compound & space group & method & remark & result & measured \\
\hline
tetragonal Ga1 Mn2 V1 & I4/mmm, #139 & GGA-PBEsol & doubtful & density of states N(E) averaged over approximately E$_{F}$ ± 0.4 eV 0.699 states/eV per atom; spin polarization near the Fermi level -71.98 %; maximum local spin moment 1.315 μB & Ga1 Mn2 V1 (Fm-3m): ordered moment = 1.28 μB (for Mn, with roughly 8% anti-site disorder, at 6 K, by neutron diffraction) \\
orthorhombic Au3 Pd1 & Fmmm, #69 & r2SCAN meta-GGA & - & density of states N(E) averaged over approximately E$_{F}$ ± 0.4 eV 0.299 states/eV per atom & - \\